| compound | space group | case | experiment | method | remark | result |
|---|---|---|---|---|---|---|
| Hf5NbRu4 | #123 | (101) surface, 12.6 Å thick layer | - | PET-OMAD-S (machine-learned potential) | - | surface energy 2.69 J/m2 |
| Mg2STe | I-42d | (110) surface, 4.3 Å film | - | TPSS | - | ionization energy 6.19 eV |
| SrLa2S2F4 | #139 | (100) surface, 4.0 Å thick layer | - | PBEsol | - | electron affinity 2.18 eV |
| ZrMoSi | #62 | (100) surface, 3.5 Å thick layer | - | HISS | doubtful: it includes the strain energy of another functional's geometry | surface energy 2.99 J/m2 |
| Pb4SnSeTe4 | R-3m | (11-20) surface, 6.7 Å film | - | LDA | doubtful: it includes the strain energy of another functional's geometry | surface energy 0.58 J/m2 |
| GeC | #187 | - | - | r2SCAN | - | lattice constant a 3.218 Å; lattice constant c 10.81 Å |
| VNbO4 | #60 | (010) surface, 11.5 Å thick layer | - | r2SCAN | - | net magnetic moment 0.33 μB/atom |
| Cu2SnS3 | Fdd2 | (010) surface, 17.1 Å film | Cu2SnS3 (Cc): ionisation energy 5.18 eV (powder, photoemission yield spectroscopy) | mBEEF | - | ionization energy 5.24 eV |
| TiMo3Se5Te3 | #1 | neutral V_Mo defect (site 1 of 3), 24-atom cell, chemical potentials of the pure elements | - | LDA | doubtful: it includes the strain energy of another functional's geometry | formation energy 4.27 eV |
| Ta5Rh | #65 | (010) surface, 20.3 Å thick layer | - | HSE06 | - | density of states within about 0.2 eV of the Fermi level 0.637 states/eV per atom |
| Au3SnSb2 | #139 | neutral V_Au defect (next to 5 Sb and 1 Sn), 30-atom cell, chemical potentials of the pure elements | - | MACE-MPA-0 (machine-learned potential) | - | formation energy 0.43 eV |
| TaSn2 | P3112 | - | - | r²SCAN+SOC | - | density of states within about 0.4 eV of the Fermi level 0.395 states/eV per atom |
| Ru5Co2 | R-3m | - | - | rMS-RPBEl | - | density of states within about 0.4 eV of the Fermi level 1.051 states/eV per atom; spin polarisation near the Fermi level -15.10 %; largest spin moment on one atom 1.833 μB |
| BaPdAg2In4 | #166 | (10-10) surface, 6.7 Å thick layer | - | r2SCAN | - | surface energy 0.75 J/m2 |
| CuSbSF2 | #63 | - | - | HSE06 | doubtful: two programs disagree under PBEsol | lattice constant b 12.80 Å |
| K2Pb2AsSb | #156 | (11-20) surface, 4.4 Å thick layer | - | r2SCAN | - | electron affinity 1.82 eV |
| Cs2Mn3Te4 | #72 | Bi_Te defect, 1 out of 16 | - | r²SCAN+rVV10 | not the ground state | net spin moment of the cell 59 μB; largest spin moment on one atom 4.584 μB |
| Pt2Co3Cu3 | #21 | - | - | PBEsol+SOC | - | net magnetic moment 0.70 μB/atom |
| LiMgPdSn | #216 | (110) surface, 6.8 Å thick layer | - | PBEsol | - | work function 4.00 eV |
| Zr4NbN5 | R-3m | neutral C interstitial, 30-atom cell | - | r2SCAN | - | density of states within about 0.4 eV of the Fermi level 0.292 states/eV per atom |
| Na2CdSnBr6 | #146 | neutral V_Br defect (site 2 of 2), 30 atoms/cell | - | HSE06 | - | mean outward shift of the defect site's first shell of neighbours 0.150 Å; largest shift of a host atom 0.669 Å |
| ZrCd3 | #221 | (111) surface, 7.5 Å thick layer | - | HSE06 | - | work function 3.74 eV |
| chalcopyrite CuAlTe2 | - | Ga_Cu defect, 1 out of 10 | - | PET-MAD-S 1.6 (machine-learned potential) | - | substitution energy 1.02 eV |
| Mo2NiPd11Zn2 | #139 | - | - | PET-OMat-S (machine-learned potential) | - | volume 14.8 Å³/atom |
| BaCaSn | - | (001) thin film, ca. 10 Å thick | - | HSE06 | - | ionization energy 2.55 eV |
| Co3PtPd | #160 | (11-20) surface, 7.9 Å thick layer | - | PBEsol | - | net magnetic moment 1.25 μB/atom |
| La5SnTe4 | #87 | - | - | MACE-MPA-0 (machine-learned potential) | - | bulk modulus 51 GPa |
| B2 CoFe | - | - | ordered moment 2.9 μB (for Fe) | LDA | - | density of states within about 0.4 eV of the Fermi level 1.084 states/eV per atom; spin polarisation near the Fermi level -68.68 %; largest spin moment on one atom 2.655 μB |
| Au2AgIn2Sn | P-4m2 | - | - | MS-PBEl | - | calculated band gap 0.00 eV |
| Hf2ZrS4Te2 | #156 | - | - | r²SCAN+D3(BJ) | - | lattice constant a 3.740 Å; lattice constant c 18.65 Å |
| MgCu6O8 | #225 | neutral V_O defect, 30-atom cell, chemical potentials of the pure elements | - | r2SCAN | - | formation energy 2.15 eV |
| TiTaRuAl5 | #123 | - | - | mBEEF | - | density of states within about 0.4 eV of the Fermi level 0.603 states/eV per atom |